Simulation summary

Within SOGGA11-X, KTlBr2 (R-3m) is found to have a theoretical energy gap of 5.64 eV.
Experiment gives In (phase not stated) a band gap of 0 eV (a metal, no gap). Within SCAN, In (Im-3m) is found to have a theoretical energy gap of 0.00 eV.
Within evGW0@r2SCAN, rhombohedral ordered Mg0.6Hg0.2Zn0.2S (R3m, no. 160) is found to have a theoretical energy gap of 2.54 eV.
Within RS-DDH, monoclinic Tl2SnF2Cl4 (C2/m, no. 12) is found to have a theoretical energy gap of 4.88 eV.
monoclinic ZnPtAg3 (Cm, no. 8) was studied in HSEsol, where its theoretical energy gap equals 0.00 eV.
monoclinic K4NiPdTe4 (C2/m, no. 12) was studied in r2SCAN50, where its theoretical energy gap equals 2.91 eV.
In experiments on In0.75Al0.25P (alloy, P63mc), the band gap is 2.05 eV (nanostructure, 300 K, cathodoluminescence). Within HSE06, rhombohedral ordered In0.75Al0.25P (R-3m, no. 166) (-3% axial strain in the [0001] direction) is found to have a theoretical energy gap of 0.00 eV.
Within GW (G0W0@PBE), half-Heusler YNiBi (biaxially strained by -2% in the (001) plane) is found to have a theoretical energy gap of 0.60 eV.
bcc SF6 (Im-3m) (at 4 GPa) was studied in rev-vdW-DF2, where its theoretical energy gap equals 5.94 eV.
Within DD-r2SCANH, NaGeBiTe3 (P3m1) (+2% uniaxial strain along [0001]) is found to have a theoretical energy gap of 1.41 eV.
URh5Al2 (I4/mmm) was studied in r²SCAN, where its theoretical energy gap equals 0.00 eV.
Within r2SCAN+D3(BJ)-ATM, NiAs-type TiTe (P63/mmc) (at 4.5 GPa) is found to have a theoretical energy gap of 0.00 eV.
Within PBEsol, monoclinic PbCdSn4S6 (P2/m, no. 10) is found to have a theoretical energy gap of 0.00 eV.
tetragonal VNb5Sn2 (P-4m2, no. 115) was studied in TASK, where its theoretical energy gap equals 0.00 eV.
Within r2SCAN+D4, C24H20O4 (P21/c) is found to have a theoretical energy gap of 0.50 eV.
Experimentally, unstrained Bi2Sn2O7 (phase not stated) has an optical gap of 2.75 eV (Tauc plot, hydrothermal powder, UV-vis diffuse reflectance). Within DD-r2SCANH, pyrochlore bismuth tin oxide (Fd-3m, no. 227) (biaxially strained by +1% in the (110) plane) is found to have a theoretical energy gap of 4.25 eV.
Within LAK, hexagonal TiCoSi (P-62m, no. 189) (biaxially strained by -4.5% in the (10-10) plane) is found to have a theoretical energy gap of 0.00 eV.
hexagonal Sc6RuSe2 (P-62m, no. 189) was studied in HSE06, where its theoretical energy gap equals 0.00 eV.
Within HSE06, trigonal ordered Mg0.2Hg0.8S (P3m1, no. 156) (-3% [1-100] uniaxial strain, lateral dimensions fixed) is found to have a theoretical energy gap of 0.72 eV.
Within HSE12, tetragonal Sc2RePt3Si4 (P-4m2, no. 115) (at the lattice parameters of Y2RePt3Si4) is found to have a theoretical energy gap of 0.00 eV.
Experiment gives MoN (hexagonal, ordered, P63mc) at ambient pressure a band gap of 0 eV (a metal, no gap). NiAs-type molybdenum mononitride (P63/mmc, no. 194) (under an applied pressure of 1.5 GPa) was studied in WC, where its theoretical energy gap equals 0.00 eV.
trigonal In2AlN2As (P3m1, no. 156) (biaxially strained by -1% in the (0001) plane) was studied in PBEsol, where its theoretical energy gap equals 0.00 eV.
tetragonal Ag2MgSnS4 (I-42m, no. 121) was studied in HSE06, where its theoretical energy gap equals 1.67 eV.
hexagonal MgCdZnSe3 (P63mc, no. 186) (under an applied pressure of 6 GPa) was studied in LDA, where its theoretical energy gap equals 1.35 eV.
Within LDA, monoclinic NaAlAs (C2/m, no. 12) (at the lattice parameters of NaInAs) is found to have a theoretical energy gap of 0.00 eV.
LiTiIrSn (F-43m) was studied in DD-r2SCANH, where its theoretical energy gap equals 1.52 eV.
Within SCAN+rVV10, CBr4 (I-42m) (at 3 GPa) is found to have a theoretical energy gap of 2.49 eV.
Within r²SCAN, CrVMoN3 (P3m1) (on the lattice of CrVZrN3) is found to have a theoretical energy gap of 0.00 eV.
Within HSE06, tetragonal ordered Hf0.2Zr0.8Zn (P4/mmm, no. 123) is found to have a theoretical energy gap of 0.00 eV.
tetragonal Y6Ir4AgAu (I4/mmm, no. 139) was studied in HSE06, where its theoretical energy gap equals 0.00 eV.
Within WC, tetragonal PdAgGa2 (P4/mmm, no. 123) is found to have a theoretical energy gap of 0.00 eV.
Within rVV10, monoclinic SnHfSSe3 (Pm, no. 6) (at the lattice parameters of SnTiSSe3) is found to have a theoretical energy gap of 0.00 eV.